{"formula": "Ba2SeTe", "sg": "P4/mmm, #123", "case": "(110) slab, thickness t = 16.9 Å", "xc": "HSE06", "computed bandgap energy [eV]": 2.52}
{"formula": "CdZnS2", "sg": "Pna2_1, #33", "case": "(010) slab, thickness t = 11.9 Å", "xc": "HSE06", "computed bandgap energy [eV]": 3.06}
{"formula": "CuC4NH3I", "sg": "P-1, #2", "case": "2D sheet, 2-layer slab", "observed": "bulk CuC4NH3I (P-1): band gap 2.28 eV (powder, diffuse reflectance)", "xc": "rev-vdW-DF2", "computed bandgap energy [eV]": 0.71}
{"formula": "Hf2N2Se", "sg": "Immm, #71", "case": "(100) slab, thickness t = 5.3 Å", "xc": "r²SCAN", "computed bandgap energy [eV]": 0.00}